{"compound": "Ce4Cu3PtIn2", "space_group": "Amm2", "method": "HSE06", "remark": "doubtful: it includes the strain energy of another functional's geometry", "enthalpy of formation [eV/atom]": -0.48}
{"compound": "lanthanum yttrium scandium oxide LaYSc2O6", "space_group": "Pmn2_1, orthorhombic", "system": "(010) slab, film thickness 11.5 Å", "method": "HISS+SOC", "E_vac − E_CBM [eV]": 1.60}
{"compound": "intermetallic Fr2Ga3", "space_group": "Fmmm, orthorhombic", "system": "zinc replacing gallium (5-fold site), substitution level 1/18", "method": "r2SCAN", "substitution energy [eV]": 0.36}
{"compound": "(010) Ca2CdAsBi surface", "space_group": "Cmc2_1, orthorhombic", "system": "film thickness 8.1 Å", "method": "r2SCAN+D3(BJ)-ATM", "surface formation energy [J m-2]": 0.87}
{"compound": "intermetallic Sr2MgAu", "space_group": "P4/mmm, tetragonal", "method": "r2SCAN", "remark": "doubtful", "mean Fermi speed [10⁵ m/s]": 4.263}
{"compound": "Si11C", "space_group": "P3m1, trigonal", "system": "germanium replacing carbon, substitution level 1/4", "method": "BEEF-vdW", "density of states within about 0.4 eV of the Fermi energy [states/eV per atom]": 0.077}
{"compound": "strontium nickel silicide SrNiSi2", "space_group": "R3m, rhombohedral", "method": "PET-OMat-S (machine-learned potential)", "enthalpy of formation [eV/atom]": -0.48}
{"compound": "HgAg2SiS3Se", "space_group": "Cm, monoclinic", "method": "r2SCAN", "V/N [A^3/atom]": 23.1}
{"compound": "Cs2US4", "space_group": "I4/mmm", "system": "V substituting for U, 1 in 5", "method": "r2SCAN", "total spin magnetic moment of the cell [μB]": 1, "highest spin magnetic moment among all atomic sites [μB]": 0.221}
{"compound": "SrIr2Ge2", "space_group": "I4/mmm", "method": "r2SCAN", "V/N [A^3/atom]": 19.1}
{"compound": "(100) intermetallic NiCu5 surface", "space_group": "C2/m, monoclinic", "system": "film thickness 7.5 Å", "method": "r2SCAN", "work function Φ [eV]": 4.39}
{"compound": "ordered Hf0.75Ti0.25Se2", "system": "neutral vacancy on the hafnium sublattice (site 2 of 2) in a sheet, supercell size: 36 atoms, reference: pure elements", "method": "MACE-MPA-0 (machine-learned potential)", "E_form [eV]": 6.31}
{"compound": "MgFe2", "space_group": "P63/mmc", "system": "(10-10) surface, 4.1 Å film", "method": "PBEsol", "magnetic moment per atom [μB per atom]": 1.46}
{"compound": "LuB2C", "space_group": "Pbam, orthorhombic", "method": "r2SCAN", "density of states within about 0.4 eV of the Fermi energy [states/eV per atom]": 0.169}
{"compound": "Zr6PdIn", "space_group": "Pm-3", "system": "Pb substituting for In, 1 in 4", "method": "PBEsol", "density of states within about 0.4 eV of the Fermi energy [states/eV per atom]": 1.018}
{"compound": "Cd6HgTe7", "space_group": "P1", "system": "neutral H interstitial, 28-atom cell, from the pure elements", "method": "r2SCAN", "E_form [eV]": 1.66}
{"compound": "intermetallic Ni5In3Sn2", "space_group": "Cmcm, orthorhombic", "method": "HSE06", "remark": "doubtful: it includes the strain energy of another functional's geometry", "enthalpy of formation [eV/atom]": -0.27}
{"compound": "niobium boride Nb3B4", "space_group": "Immm, orthorhombic", "method": "PET-OMat-S (machine-learned potential)", "V/N [A^3/atom]": 10.6, "experimental value": "volume 10.97 Å³/atom (diffraction)"}
{"compound": "intermetallic NbPt6In", "space_group": "P4/mmm, tetragonal", "method": "r2SCAN+SOC", "density of states within about 0.4 eV of the Fermi energy [states/eV per atom]": 0.349}
{"compound": "Bi2OS2", "space_group": "Ibam, orthorhombic", "system": "lead replacing bismuth, substitution level 1/12", "method": "optB88-vdW", "computed largest gap near E_F [eV]": 1.112, "computed occupied-unoccupied gap [eV]": 0.000, "experimental value": "Bi2OS2 (P4/nmm): optical gap 0.99 eV (from a Tauc plot that assumes a direct transition, at an unstated temperature, by diffuse reflectance, on a powder)"}
{"compound": "(100) intermetallic RuIr2Cu2Al4 surface", "space_group": "I-4m2, tetragonal", "system": "film thickness 8.1 Å", "method": "r2SCAN", "mean distance to the closest neighbouring atom [Å]": 2.454, "film thickness t from the outermost nuclear positions [Å]": 7.703, "shortest nearest-neighbor distance [Å]": 2.374}
{"compound": "intermetallic BaMg2Bi2", "space_group": "I4/mmm, tetragonal", "system": "neutral vacancy on the bismuth sublattice, cell size N_atoms = 45", "method": "r2SCAN", "average displacement of first-nearest-neighbor atoms away from the defect site [Å]": -0.063, "largest displacement magnitude among host-lattice atoms [Å]": 0.248}
{"compound": "(110) intermetallic CrCo5Al4 surface", "space_group": "P4/mmm, tetragonal", "system": "film thickness 6.0 Å", "method": "r2SCAN", "magnetic moment per atom [μB per atom]": 0.60}
{"compound": "intermetallic Y2MnGa3", "space_group": "P6_3/mmc, hexagonal", "method": "HSEsol", "computed E_g [eV]": 0.00}
{"compound": "ZnMoO4", "space_group": "P2/c", "system": "As substituting for O (2-fold site), 1 in 16", "method": "PBEsol", "total spin magnetic moment of the cell [μB]": 1}
{"compound": "beryllium zinc telluride BeZnTe2", "space_group": "P-4m2, tetragonal", "system": "neutral interstitial argon atom, cell size N_atoms = 32", "method": "LDA", "computed largest gap near E_F [eV]": 1.360, "computed occupied-unoccupied gap [eV]": 1.360}
{"compound": "hafnium trisulphide (HfS3)", "space_group": "P2_1/m, monoclinic", "system": "antimony replacing sulfur (site 3 of 3), substitution level 1/24", "method": "HSE06+D3(BJ)", "computed largest gap near E_F [eV]": 0.553, "computed occupied-unoccupied gap [eV]": 0.553, "total spin magnetic moment of the cell [μB]": 1, "highest spin magnetic moment among all atomic sites [μB]": 0.313, "experimental value": "undoped HfS3 (P21/m): band gap 1.95 eV"}
{"compound": "Ta5W4Zn", "space_group": "P4/mmm", "method": "r2SCAN", "unit cell dimension a [Å]": 3.252, "length of lattice vector c [Å]": 15.74, "density ρ [g/cm3]": 17.01, "mean distance to the closest neighbouring atom [Å]": 2.779, "shortest nearest-neighbor distance [Å]": 2.753}
{"compound": "palladium zirconium arsenide PdZrAs2", "space_group": "P4/nmm, tetragonal", "system": "(100) slab, film thickness 5.8 Å", "method": "HSE06", "work function Φ [eV]": 4.54}
{"compound": "ScGe2BiSe5", "space_group": "P3m1, trigonal", "system": "silver replacing germanium (site 2 of 2), substitution level 1/8", "method": "rVV10", "substitution energy [eV]": 0.28}
{"compound": "intermetallic VZnGa2", "system": "film, in (100) orientation,, slab thickness of about 9 Å", "method": "vdW-DF-C09", "work function Φ [eV]": 4.14}
{"compound": "Y5ZrSb6", "space_group": "C2/m", "method": "r2SCAN", "unit cell dimension a [Å]": 7.519, "b-axis lattice constant [Å]": 13.02, "length of lattice vector c [Å]": 7.513}